r²SCAN+D3(BJ) predicts that TiSnSe2Te2 (Pm) (remark: doubtful) has a DOS within ~0.2 eV of EF of 0.251 states/eV per atom.
DFT-PBE predicts that W2C (Pbcn) has a DOS within ~0.4 eV of EF of 0.481 states/eV per atom.
HSE06@PBE gives ordered MgS0.5Se0.5 (11-20) (P3m1) (4.1 Å film) an electron affinity χ of 2.96 eV.
DFT-PBE gives PtAu (P4/mmm) a D_calc of 19.50 g cm⁻³, a nearest-neighbor distance averaged over all atoms of 2.849 angstrom, a mean nearest-neighbour (NN) distance of gold for a coordination number of 12 of 2.869 angstrom and a mean nearest-neighbour (NN) distance of platinum for a coordination number of 12 of 2.869 angstrom.
PBE+D3(BJ) predicts that a sheet of 6R-PbI2 (R-3m) (1 layer) has an electron affinity χ of 3.74 eV.
DFT-PBEsol predicts that hexagonal CdS (10-10) (3.6 Å film) has a calculated Eg^dir of 1.949 eV. In the lab, bulk CdS (P63mc) shows a band gap of 2.42 eV (bulk).
DFT-PBEsol gives phenacite-type Ge3N4 (0001) (7.8 Å film) an ionisation energy of 5.78 eV.
PBE+D3(BJ) gives the neutral selenium self-interstitial in 1T-PtSe2 (under +1.6% of biaxial strain in the (0001) plane, 27-atom cell) a displacement d_max of the most displaced host atom of 1.861 angstrom.
optB88-vdW predicts that a 2D sheet of 2H-WTe2 (1 layer) has a cleaving energy of 0.39 J/m^2.
DFT-PBEsol gives the (100) surface of IrPdGe (P4/nmm) (3.8 Å film) a nearest-neighbor distance averaged over all atoms of 2.502 angstrom, an extent of the slab's atomic coordinates along the surface normal of 2.098 angstrom and a smallest interatomic separation of 2.498 angstrom.
DFT-PBEsol gives Ba2PbAs2 (100) (Cmc21) (8.9 Å film) a nearest-neighbor distance averaged over all atoms of 2.942 angstrom, an extent of the slab's atomic coordinates along the surface normal of 7.473 angstrom and a smallest interatomic separation of 2.745 angstrom.
revPBE predicts that ordered Al0.5Ga0.5P (P-4m2) has an enthalpy of mixing ΔH_mix from the F-43m end members GaP and AlP of 2.126 meV/atom.
DFT (LDA) gives the (010) surface of In2AlAs2Sb (Imm2) (4.3 Å film) a surface energy per unit area of 0.57 J/m^2.
optB86b-vdW gives the (100) surface of InAlP2 (P-4m2) (6.0 Å film) (remark: doubtful: it includes the strain energy of another functional's geometry) a surface energy per unit area of 0.97 J/m^2.
DFT-r2SCAN gives a neutral gallium-on-palladium antisite defect in Pd3Ga7 (Im-3m) (40-atom cell, Ga-rich) a ΔEf of 0.37 eV.
DFT-PBEsol gives LiAgNb2Te6 (C2/m) a calculated band-gap energy of 0.00 eV.
DFT-PBEsol predicts that a (11-20) slab of NbB2 (about 9 Å thick) has a work function φ of 4.74 eV.
DFT-r2SCAN predicts that B33 ZrNi (010) (4.9 Å film) has a DOS within ~0.2 eV of EF of 0.927 states/eV per atom.
DFT-PBEsol gives a neutral chromium monovacancy in spinel ZnCr2O4 (28-atom cell, from the pure elements) (remark: not the ground state) a ΔEf of 3.16 eV.
rev-vdW-DF2 gives a 2D sheet of ordered In0.5Ga0.5Se (P-3m1) (2 layers) an ionisation energy of 5.69 eV.
PET-MAD-S 1.6 (machine-learned potential) gives ordered PdGe0.5Si0.5 (P21) a polycrystalline shear modulus in the Voigt-Reuss-Hill approximation of 19.68 GPa, a VRH Young's modulus of 54.18 GPa, a Poisson's ratio (Voigt–Reuss–Hill average) of 0.377, a longitudinal wave speed cL in a polycrystal of 3.417 km s⁻¹, a polycrystalline transverse sound velocity of 1.519 km s⁻¹ and an elastic Debye temperature θD of 205.7 K.
PET-OMat-S (machine-learned potential) gives Ni3In2Sb2 (001) (C2/m) (5.0 Å film) a surface energy per unit area of 0.49 J/m^2.
HSE06@PBE predicts that wurtzite InP (P63mc) has a calculated band-gap energy of 1.16 eV. In the lab, InP (P63mc) shows a band gap of 1.42 eV (nanostructure, 300 K, photoluminescence).
DFT-PBE predicts that hexagonal WO3 (P6/mmm) has a calculated band-gap energy of 0.65 eV. In the lab, WO3 (hexagonal, P6/mmm) shows an optical gap of 3.17 eV (nanostructure, hydrothermal nanosheet film grown with 20% ethanol, UV-Vis Tauc plot).
DFT (LDA) predicts that a (110) slab of MgSiN2 (about 10 Å thick (on the ordered crystal's own axes), with Hg for the outermost Mg) has an ionisation energy of 5.51 eV.
SevenNet-l3i5 (machine-learned potential) gives cubic EuTiO3 a mean atomic volume of 12.2 Å^3/atom. As measured, EuTiO3 (Pm-3m) has a volume of 11.91 Å³/atom (diffraction).
DFT-PBE gives berlinite AlPO4 (P3121) a D_calc of 2.452 g cm⁻³, a nearest-neighbor distance averaged over all atoms of 1.574 angstrom, a unit-cell edge length a of 5.061 angstrom, a cell length c of 11.17 angstrom and a mean nearest-neighbour (NN) distance of phosphorus for a coordination number of 4 of 1.539 angstrom. In experiments on AlPO4 (P3121), the density is 2.59 g/cm³ (hexagonal, 298 K) and a = 4.942 Å (berlinite, 298 K, X-ray diffraction).
PBE+D3(BJ) gives a 2D sheet of ZrSeTe (P3m1) (2 layers) a DOS within ~0.2 eV of EF of 0.256 states/eV per atom.
DFT-r2SCAN predicts that the (010) surface of Ge2Sb2Te5 (Cm) (9.0 Å film) has a nearest-neighbor distance averaged over all atoms of 2.783 angstrom, an extent of the slab's atomic coordinates along the surface normal of 6.481 angstrom and a smallest interatomic separation of 2.639 angstrom.
PET-OMAD-S (machine-learned potential) gives La3YSe4 (Pm-3m) a mean atomic volume of 26.3 Å^3/atom.
DFT-PBE predicts that a (110) film of LiSi2N3 (about 9 Å thick (on the ordered crystal's own axes), with Cu for the outermost Li) has an ionisation energy of 5.26 eV.
MACE-MPA-0 (machine-learned potential) predicts that ordered Ta0.25Nb0.75O2 (100) (Cmmm) (3.5 Å film) has a surface energy per unit area of 1.07 J/m^2.